ZnHfN2 (space group R-3m, #166); PET-MAD-S 1.6 (machine-learned potential); frequency of the lowest Γ-point optical mode (negative values denote imaginary frequencies): 74.63 cm^-1
YIn2S3 (space group P-3m1, #164), in the YSc2S3 lattice; TM; theoretical VBM–CBM gap: 0.00 eV
Al3Se2S2 (space group C2/m, #12); r2SCAN meta-GGA; electronic DOS in a window of about ±0.4 eV centered on the Fermi energy: 0.190 states/eV per atom; highest zone-center phonon frequency of the computed cell: 390.1 cm^-1
CuSnAsTe (space group R3m, #160); MS-PBEl; volume: 27.2 Å³/atom
1T-silicon ditelluride (space group P-3m1, #164), biaxially strained by +2.4% in the (0001) plane, cell otherwise fixed; rVV10; theoretical VBM–CBM gap: 0.00 eV
BaCaAs2 (space group P-6m2); DFT (PBEsol) (remark: without LO-TO splitting); highest optical phonon frequency at Γ: 222 cm^-1
Nb2VAu2 (space group I4/mmm); r2SCAN-L; theoretical VBM–CBM gap: 0.00 eV
HgBiAs (space group R3m, #160); HSE06 hybrid DFT; theoretical VBM–CBM gap: 0.00 eV
Sr2Au3Ge (space group R-3m, #166), biaxially strained by +1.5% in the (0001) plane, cell otherwise fixed; r2SCAN-L; electronic DOS in a window of about ±0.2 eV centered on the Fermi energy: 0.417 states/eV per atom; total energy per atom referenced to zero strain: 3.546 meV per atom; direction-averaged in-plane stress σip (positive for tension): 1.980 GPa
SnGeC4 (space group P3m1, #156); PET-OMAD-S (machine-learned potential) (remark: without LO-TO splitting); highest optical phonon frequency at Γ: 1215 cm^-1
Ta2V3 (space group Fmmm, #69); r2SCAN meta-GGA; distance from Ta to its farthest first-shell neighbor: 3.348 Å
MnP-type tungsten monophosphide (space group Pnma, #62), biaxially strained by +4.5% in the (001) plane, cell otherwise fixed; HSE06 hybrid DFT; electronic DOS in a window of about ±0.2 eV centered on the Fermi energy: 0.320 states/eV per atom; total energy per atom referenced to zero strain: 80.20 meV per atom; direction-averaged in-plane stress σip (positive for tension): 17.78 GPa
ZrGa2-type TiAl2, sheared by +2.25% between the [100] and [001] axes; EAM (force field) (remark: without LO-TO splitting); highest optical phonon frequency at Γ: 404 cm^-1
Al4PAs3 (space group P-4m2, #115); GFN1-xTB (tight binding); second-order elastic constant C44: 40.28 GPa; Voigt-Reuss-Hill Poisson ratio ν_VRH: 0.309; empirically estimated Vickers hardness: 4.544 GPa; longitudinal sound velocity vl (polycrystalline): 5.574 km/s; speed of sound (shear waves, polycrystal): 2.932 km/s; Debye characteristic temperature from elastic data: 350.7 K
NaLiCdO2 (space group P3m1, #156), under biaxial strain of +3% in the (11-20) plane; r2SCAN meta-GGA; unit cell dimension a: 3.442 Å; unit-cell edge length c: 6.421 Å; D_calc: 4.509 g/cm^3; ⟨dNN⟩: 2.152 Å; shortest O nearest-neighbour distance: 1.954 Å; distance from O to its farthest first-shell neighbor: 2.468 Å
copper chromium diselenide (space group R3m, #160), 10 GPa; DFT-LDA; volume: 16.4 Å³/atom [lab value: CuCrSe2 (R3m) at ambient pressure: volume = 18.89 Å³/atom (diffraction)]